DFT results

Crystal & Space group & System & Functional & Volume per atom [Å^3/atom] & expt. \\
\hline
ZnBe4Te5 & I-4 & - & DFT-r2SCAN & 23.7 & - \\
PbGe2Te3 & P3m1, no. 156 & - & r²SCAN+rVV10 & 29.3 & - \\
SrZnO2 & Pnma, no. 62 & - & DFT-r2SCAN & 13.8 & volume 13.90 Å³/atom (diffraction) \\
Li7AlGe2P6 & P1, no. 1 & - & r²SCANh & 17.5 & - \\
HfSn2S6 & P-31m & - & HSE06+D3 & 21.9 & - \\
AgCu2Sc3Se6 & P31m & - & DFT-r2SCAN & 21.9 & - \\
AgNbO3 & Pbcm, no. 57 & - & DFT-r2SCAN & 12.2 & volume 12.15 Å³/atom (292 K, diffraction) \\
Sc6Sn2O & P-3m1 & - & DFT-r2SCAN & 19.9 & - \\
Co2Si-type Ni2Ge & - & - & DFT-r2SCAN & 11.6 & - \\
Sr3Sc4O8 & R-3m, no. 166 & - & DFT-r2SCAN & 13.8 & - \\
Sr3ON4 & I4/mmm, no. 139 & - & r²SCAN+rVV10 & 15.8 & - \\
HfZr2B6 & R-3m & - & r²SCAN+rVV10 & 10.1 & - \\
BN & F-43m & - & r²SCANh & 5.8 & volume 5.91 Å³/atom (diffraction) \\
W2RhPt3 & Cm, no. 8 & - & DFT-r2SCAN & 14.9 & - \\
Cs4KBaNi6O12 & P-1 & - & r²SCANh & 17.1 & - \\
Ce2GeN4 & Fd-3m & - & DFT-r2SCAN & 14.8 & - \\
TiNb2 & Fd-3m, no. 227 & - & DFT-r2SCAN & 18.7 & - \\
Ti7Al & P-6m2, no. 187 & - & DFT-r2SCAN & 17.0 & - \\
TmCuZnS3 & R3m & - & r²SCAN+rVV10 & 19.4 & - \\
WRh2 & Immm & - & DFT-r2SCAN & 14.3 & - \\
MnCoGe & Ima2, no. 46 & - & DFT-r2SCAN & 12.9 & - \\
ThRhPd2 & P4/mmm, no. 123 & spin-restricted & r²SCAN+rVV10 & 17.8 & - \\
Tc3N & P63/mmc, no. 194 & - & DFT-r2SCAN & 11.9 & - \\
SrLaC4 & Imma & - & DFT-r2SCAN & 17.8 & - \\
Mg2Mn2Al4Mo3O16 & P63mc, no. 186 & - & DFT-HSE06 & 10.4 & - \\
Ti2Nb2In & P4/nmm, no. 129 & - & DFT-r2SCAN & 18.2 & - \\
Ta4WC4 & I4/m & - & DFT-r2SCAN & 11.8 & - \\
Zn3Ta2N3 & R-3m, no. 166 & - & DFT-r2SCAN & 12.6 & - \\
GeSb2I2 & R-3m, no. 166 & - & HSE06+D3 & 32.9 & - \\
BaBS3 & P1 & - & r²SCAN+rVV10 & 25.0 & - \\
ZnIn2GeN4 & I-42m, no. 121 & - & r²SCAN+rVV10 & 13.3 & - \\
Os2Al3 & I4/mmm & - & DFT-r2SCAN & 13.7 & - \\